Calculated properties

PBEsol run on HfTa3 (Cmmm), +3% uniaxial strain along [001] finished: length of lattice vector a = 3.250 Å, b-axis length = 4.711 Å, c-axis length = 9.749 Å, mass per unit volume = 16.05 g cm⁻³, nearest-neighbor distance averaged over all atoms = 2.844 Å, shortest center-to-vertex distance in the Ta coordination polyhedron = 2.838 Å
LDA run on wurtzite boron monophosphide (P6₃mc) finished: length of lattice vector a = 3.160 Å, c-axis length = 5.244 Å, mass per unit volume = 3.059 g cm⁻³, nearest-neighbor distance averaged over all atoms = 1.940 Å, shortest center-to-vertex distance in the P coordination polyhedron = 1.940 Å, longest P bond length in the first coordination shell = 1.962 Å; vs experiment: BP (cubic, F-43m): density 2.97 g/cm³ (theoretical density)
PBE run on α-zirconium, uniaxially strained by +1% along [0001] finished: length of lattice vector a = 3.220 Å, c-axis length = 5.231 Å, mass per unit volume = 6.449 g cm⁻³, nearest-neighbor distance averaged over all atoms = 3.209 Å, shortest center-to-vertex distance in the Zr coordination polyhedron = 3.209 Å, longest Zr bond length in the first coordination shell = 3.220 Å; vs experiment: unstrained Zr (P63/mmc): density 6490 kg/m³, or 6.49 g/cm³ (343 K); unstrained Zr (α (hexagonal), P63/mmc): a = 3.231, c = 5.148 Å (293 K)
PBEsol run on NaLaTi2O6 (P4/mmm), +1.2% uniaxial strain along [010] finished: length of lattice vector a = 3.873 Å, c-axis length = 7.776 Å, mass per unit volume = 5.035 g cm⁻³, nearest-neighbor distance averaged over all atoms = 2.074 Å, shortest center-to-vertex distance in the La coordination polyhedron = 2.640 Å, longest La bond length in the first coordination shell = 2.759 Å
PBEsol run on vanadium(III) oxide bromide, two-dimensional (2D) nanosheet finished: length of lattice vector a = 3.363 Å, b-axis length = 3.835 Å, nearest-neighbor distance averaged over all atoms = 2.130 Å, out-of-plane distance between the outermost atoms = 5.237 Å
PBE run on BiSbSeTe2, sheet finished: length of lattice vector a = 4.286 Å, b-axis length = 7.440 Å, nearest-neighbor distance averaged over all atoms = 2.994 Å, out-of-plane distance between the outermost atoms = 7.204 Å
rev-vdW-DF2 run on trigonal AuTlAsCl (P3m1), at 2 GPa finished: length of lattice vector a = 4.257 Å, c-axis length = 7.316 Å, mass per unit volume = 7.401 g cm⁻³, nearest-neighbor distance averaged over all atoms = 2.658 Å
PBEsol run on WMo3 (P2/m), +1.5% uniaxial strain along [100] finished: length of lattice vector a = 2.753 Å, b-axis length = 4.415 Å, c-axis length = 5.172 Å, mass per unit volume = 12.66 g cm⁻³, nearest-neighbor distance averaged over all atoms = 2.704 Å, shortest center-to-vertex distance in the Mo coordination polyhedron = 2.703 Å
PBEsol run on monoclinic TaW₅Mo₂ (Pm), under biaxial strain of +2% in the (010) plane finished: length of lattice vector a = 2.797 Å, b-axis length = 4.390 Å, c-axis length = 10.57 Å, mass per unit volume = 16.59 g cm⁻³, nearest-neighbor distance averaged over all atoms = 2.719 Å, shortest center-to-vertex distance in the W coordination polyhedron = 2.712 Å
LDA run on Sc3AlIn2N6 (C2/m) finished: length of lattice vector a = 9.954 Å, b-axis length = 4.442 Å, c-axis length = 6.289 Å, mass per unit volume = 5.997 g cm⁻³, nearest-neighbor distance averaged over all atoms = 2.151 Å, cell angle beta (conventional cell) = 108.7 degrees
PBE run on hexagonal Sm₂Co₇B₃ (P6/mmm) finished: length of lattice vector a = 5.090 Å, c-axis length = 12.69 Å; vs experiment: a = 5.109, c = 12.77 Å (diffraction)
PBEsol run on rhombohedral cadmium metastannate (R32) finished: length of lattice vector a = 5.581 Å, c-axis length = 14.42 Å, mass per unit volume = 7.151 g cm⁻³, nearest-neighbor distance averaged over all atoms = 2.115 Å, shortest center-to-vertex distance in the Sn coordination polyhedron = 2.071 Å, longest Sn bond length in the first coordination shell = 2.133 Å; vs experiment: CdSnO3 (perovskite type, Pnma): density 7.615 g/cm³ (X-ray cell volume)